DFT results

Experimentally, unstrained PbBr2 (Pnma) has an optical gap of 3.97 eV (8 K, polarized reflectance). With HSE06 hybrid DFT, we obtain for PbBr2 (Cmce) (-0.5% biaxial strain in the (001) plane) a calculated band gap of 3.42 eV. Calculations on AlBiO3 (I4/mcm) with PBE0@PBE yield a calculated band gap of 3.28 eV. Calculations on ordered Mg0.75Cd0.25O (Pm-3m) (biaxial ε∥ = +2%, (110) plane) with GW (G0W0@PBE) yield a calculated band gap of 2.58 eV. With r2SCAN meta-GGA, we obtain for CrN5NbW3 (P3m1) a calculated band gap of 0.00 eV. In the lab, unstrained NbAs (I41md) shows a band gap of 0 eV (a metal, no gap). Calculations on NbAs (niobium arsenide) (I4_1md) (biaxial ε∥ = +1.5%, (100) plane) with HSE03 yield a calculated band gap of 0.00 eV. Calculations on a two-dimensional crystal of ordered GaTe0.5Se0.5 with HSE06@PBE yield a calculated band gap of 1.97 eV. With vdW-DF-cx, we obtain for P2SrV (Cmce) a calculated band gap of 0.00 eV. As measured, Ga0.25Al0.75N (alloy, wurtzite, P63mc) has a band gap of 5.25 eV (film, 300 K, deep-UV photoluminescence). With DFT (PBE), we obtain for ordered Ga0.25Al0.75N (P3m1) a calculated band gap of 3.18 eV. Calculations on YSc2InN4 (P2/m) with DFT (PBE) yield a calculated band gap of 0.81 eV. With HSE06@PBE, we obtain for Mg2ZnO3 (P-3m1) (-0.5% biaxial strain in the (11-20) plane) a calculated band gap of 5.02 eV. With PBE+D3(BJ), we obtain for BrHgPSr (Pmm2) a calculated band gap of 0.47 eV. With r2SCAN+rVV10, we obtain for MoS8TaW2 (Pmm2) (keeping the TaW2MoSe8 lattice) a calculated band gap of 0.00 eV. Experiment gives SiO2 (P3221) a band gap of 9.0 eV (quartz, approximate). Calculations on quartz (silica) (P3_221) with HSEsol yield a calculated band gap of 7.63 eV. As measured, unstrained LiZnP (half-Heusler, F-43m) has a band gap of 2.04 eV. Calculations on half-Heusler lithium zinc phosphide (-0.5% [001] uniaxial strain) with GW (G0W0@PBE) yield a calculated band gap of 1.73 eV. With DFT (PBEsol), we obtain for CoCuNiPt (P4mm) a calculated band gap of 0.00 eV. As measured, C (phase not stated) has a band gap of 5.47 eV (300 K). With r2SCAN meta-GGA, we obtain for lonsdaleite (carbon) (P6_3/mmc) a calculated band gap of 3.55 eV. In experiments on unstrained ZnO (zinc blende, F-43m), the band gap is 3.27 eV. With DFT-LDA, we obtain for ZnO (F-43m) (-3% biaxial strain in the (110) plane) a calculated band gap of 0.91 eV. Calculations on Zr4HfO10 (Immm) (at 3 GPa) with r2SCAN meta-GGA yield a calculated band gap of 3.95 eV. Calculations on MoReS8Sn2 (P3m1) (+1.2% [11-20] uniaxial strain) with rev-vdW-DF2 yield a calculated band gap of 0.00 eV. Calculations on Pb2ZrTiO6 (PZT 50/50) (P4mm) (biaxial ε∥ = +2.4%, (001) plane) with DFT (PBE) yield a calculated band gap of 1.68 eV. With GW (G0W0@PBE), we obtain for BeSeTeZn (Pmm2) (+3.6% biaxial strain in (100), no Poisson relaxation) a calculated band gap of 2.06 eV. Experimentally, Nb2O5 (phase not stated) has a band gap of 3.4 eV (n-type). Calculations on B-Nb2O5 (C2/c) with PBE0@PBE yield a calculated band gap of 5.26 eV. Calculations on ordered W0.25Mo0.75S2 (Imm2) with rev-vdW-DF2 yield a calculated band gap of 0.86 eV. Calculations on AlAsGaN (R3m) (-1% [0001] uniaxial strain) with r2SCAN meta-GGA yield a calculated band gap of 0.00 eV. Experiment gives unstrained S (Fddd) a band gap of 2.6 eV (300 K). Calculations on S (sulfur) (P3_221) (+1.5% biaxial strain in (0001), no Poisson relaxation) with HSE06@PBE yield a calculated band gap of 3.00 eV. In the lab, MnTe (B8, P63/mmc) shows an optical gap of 1.3 eV. Calculations on MnTe (manganese telluride) (Fm-3m) with rSCAN (remark: not the ground state) yield a calculated band gap of 0.00 eV. With r2SCAN meta-GGA, we obtain for CoPd2Pt (P2/m) a calculated band gap of 0.00 eV. Calculations on AlInLaN3 (P3m1) (keeping the YAlInN3 lattice) with PBE+SOC yield a calculated band gap of 0.32 eV. With r2SCAN meta-GGA, we obtain for HfNi6Ge3Si3 (P-6m2) (-2.25% biaxial strain in the (0001) plane) a calculated band gap of 0.00 eV. Calculations on ordered Sn0.5Si0.5O2 (P-42_1m) with LAK yield a calculated band gap of 3.07 eV. Calculations on Al5As3GaSb3 (P3m1) with HSE06 hybrid DFT yield a calculated band gap of 0.72 eV. With r2SCAN meta-GGA, we obtain for AlInO6Zn3 (R3m) (biaxial ε∥ = -1%, (0001) plane) a calculated band gap of 1.84 eV.